Computed values

r²SCAN+rVV10 predicts that LiGdGe30Te24Se8 in #8 (remark: the magnetic order is undecided) has a maximum local moment m_max of 7.04 μ_B.
r²SCAN+rVV10 predicts that Sr3IrO6 in #70 has a maximum local moment m_max of 1.19 μ_B, a μ0M of 0.00 T and an E(lowest non-FM order) − E(FM) of -35 meV per magnetic atom.
r²SCAN+U gives MgFe2O3 in #15 a maximum local moment m_max of 3.38 μ_B, a μ0M of 0.00 T and an E(lowest non-FM order) − E(FM) of -54 meV per magnetic atom.
r²SCAN+rVV10 gives WSi7Se8S7F in #1 (remark: the magnetic order is undecided) a maximum local moment m_max of 1.59 μ_B, a μ0M of 0.06 T and an E(lowest non-FM order) − E(FM) of -1 meV per magnetic atom.
DFT-r2SCAN gives KMnS2 in #2 a maximum local moment m_max of 3.65 μ_B, a μ0M of 0.00 T and an E(lowest non-FM order) − E(FM) of -52.3 meV per magnetic atom.
DFT-r2SCAN predicts that Li2FeCr3O8 in #12 (remark: the magnetic order is undecided) has a maximum local moment m_max of 3.18 μ_B, a μ0M of 0.51 T and an absolute spin polarisation at the Fermi level of 62 %.
r²SCAN+U+rVV10 gives Cu7O8 in #12 a maximum local moment m_max of 0.62 μ_B, a μ0M of 0.01 T, an absolute spin polarisation at the Fermi level of 49 % and an E(lowest non-FM order) − E(FM) of -28 meV per magnetic atom.
DFT-r2SCAN gives Nb2RuMo2Te4 in #83 (remark: the magnetic order is undecided) a maximum local moment m_max of 0.21 μ_B, a μ0M of 0.02 T, an absolute spin polarisation at the Fermi level of 22 % and an E(lowest non-FM order) − E(FM) of 0.0 meV per magnetic atom.
DFT-r2SCAN predicts that Zr4Mn3Fe3Pd2 in P-6m2 has a maximum local moment m_max of 3.39 μ_B, a μ0M of 0.81 T, an absolute spin polarisation at the Fermi level of 9 % and an E(lowest non-FM order) − E(FM) of 5 meV per magnetic atom.
DFT-r2SCAN predicts that Fe10Pt17Al3 in #2 has a maximum local moment m_max of 3.35 μ_B, a μ0M of 0.99 T, an absolute spin polarisation at the Fermi level of 42 % and an E(lowest non-FM order) − E(FM) of 32 meV per magnetic atom.
r²SCAN+U gives FeAsO4·H2O in C2/c a maximum local moment m_max of 3.98 μ_B, a μ0M of 0.00 T and an E(lowest non-FM order) − E(FM) of -19 meV per magnetic atom.
DFT-r2SCAN predicts that CaSc22TcSe24S24 in #1 (remark: the magnetic order is undecided) has a maximum local moment m_max of 2.00 μ_B and an E(lowest non-FM order) − E(FM) of -1 meV per magnetic atom.
r²SCAN+rVV10 gives Co2SnAs in P21/c (remark: the magnetic order is undecided) a maximum local moment m_max of 0.42 μ_B, a μ0M of 0.00 T, an absolute spin polarisation at the Fermi level of 0.00 % and an E(lowest non-FM order) − E(FM) of -2 meV per magnetic atom.
DFT-r2SCAN gives Ta2FeOsAl2 in #123 (remark: the magnetic order is undecided) a maximum local moment m_max of 1.98 μ_B, a μ0M of 0.25 T, an absolute spin polarisation at the Fermi level of 13 % and an E(lowest non-FM order) − E(FM) of 0.0 meV per magnetic atom.
DFT-r2SCAN predicts that Y5Ni6Pd6 in #44 (remark: the magnetic order is undecided) has a maximum local moment m_max of 0.15 μ_B, a μ0M of 0.03 T, an absolute spin polarisation at the Fermi level of 28 % and an E(lowest non-FM order) − E(FM) of 0.8 meV per magnetic atom.
DFT-PBEsol predicts that Rb2Ti3InBi4 in #166 (remark: the magnetic order is undecided) has a maximum local moment m_max of 0.10 μ_B, a μ0M of 0.01 T, an absolute spin polarisation at the Fermi level of 33 % and an E(lowest non-FM order) − E(FM) of 1 meV per magnetic atom.
DFT-r2SCAN gives Fe8AuB8 in #71 a maximum local moment m_max of 2.09 μ_B, a μ0M of 1.26 T, an absolute spin polarisation at the Fermi level of 34 % and an E(lowest non-FM order) − E(FM) of 9 meV per magnetic atom.
DFT-r2SCAN gives VRh4Zn4Ga in Amm2 (remark: the magnetic order is undecided) a maximum local moment m_max of 0.29 μ_B, a μ0M of 0.03 T, an absolute spin polarisation at the Fermi level of 10 % and an E(lowest non-FM order) − E(FM) of 1 meV per magnetic atom.
r²SCAN+rVV10 gives OsTe16S7O56 in #6 (remark: the magnetic order is undecided) a maximum local moment m_max of 0.64 μ_B and a μ0M of 0.02 T.
DFT-r2SCAN gives VW3Hg in P4/nmm a maximum local moment m_max of 1.62 μ_B, a μ0M of 0.24 T, an absolute spin polarisation at the Fermi level of 21 % and an E(lowest non-FM order) − E(FM) of 24 meV per magnetic atom.
DFT-r2SCAN predicts that Ba2MnTiO6 in #160 has a maximum local moment m_max of 2.46 μ_B, a μ0M of 0.00 T and an E(lowest non-FM order) − E(FM) of -33 meV per magnetic atom.
r²SCAN+U gives Y3WO7 in #63 (remark: the magnetic order is undecided) a maximum local moment m_max of 0.45 μ_B, a μ0M of 0.08 T and an E(lowest non-FM order) − E(FM) of 0.0 meV per magnetic atom.
DFT-r2SCAN predicts that Ag3Ir3O11 in #201 has a maximum local moment m_max of 0.77 μ_B, a μ0M of 0.00 T, an absolute spin polarisation at the Fermi level of 0.00 % and an E(lowest non-FM order) − E(FM) of -22 meV per magnetic atom.
Experimentally, Ni (Fm-3m) has an ordered moment of 0.62 μB (for Ni, neutron scattering). Experimentally, Ni (fcc, Fm-3m) has a saturation magnetisation of 0.63 T. DFT-r2SCAN gives hcp Ni in P63/mmc a maximum local moment m_max of 0.79 μ_B, a μ0M of 0.80 T, an absolute spin polarisation at the Fermi level of 81 % and an E(lowest non-FM order) − E(FM) of 39 meV per magnetic atom.
DFT-r2SCAN gives Ni9Ir2Zn in P-3m1 a maximum local moment m_max of 0.83 μ_B, a μ0M of 0.70 T, an absolute spin polarisation at the Fermi level of 64 % and an E(lowest non-FM order) − E(FM) of 24 meV per magnetic atom.
DFT-PBEsol predicts that Fe3Co3As in #166 has a maximum local moment m_max of 2.69 μ_B, a μ0M of 1.66 T, an absolute spin polarisation at the Fermi level of 51 % and an E(lowest non-FM order) − E(FM) of 116 meV per magnetic atom.
r²SCANh gives Ba7CuNb16O48 in #6 (remark: the magnetic order is undecided) a maximum local moment m_max of 0.73 μ_B and a μ0M of 0.01 T.
r²SCAN+rVV10 predicts that SnTaS3 in #2 has a maximum local moment m_max of 0.27 μ_B, a μ0M of 0.00 T, an absolute spin polarisation at the Fermi level of 0.00 % and an E(lowest non-FM order) − E(FM) of -10 meV per magnetic atom.
r²SCAN+rVV10 gives Bi23MoAs7Te24Se in #8 (remark: the magnetic order is undecided) a maximum local moment m_max of 2.10 μ_B, a μ0M of 0.02 T, an absolute spin polarisation at the Fermi level of 10 % and an E(lowest non-FM order) − E(FM) of 1 meV per magnetic atom.
DFT-r2SCAN predicts that NaMnW2O8 in #2 has a maximum local moment m_max of 3.23 μ_B, a μ0M of 0.00 T and an E(lowest non-FM order) − E(FM) of -5 meV per magnetic atom.
DFT-r2SCAN gives Co3Ge2 in #62 a maximum local moment m_max of 1.34 μ_B, a μ0M of 0.00 T, an absolute spin polarisation at the Fermi level of 0.00 % and an E(lowest non-FM order) − E(FM) of -46 meV per magnetic atom.
r²SCAN+rVV10 gives Rb3CrSe4 in #62 a maximum local moment m_max of 1.36 μ_B, a μ0M of 0.04 T and an E(lowest non-FM order) − E(FM) of 9 meV per magnetic atom.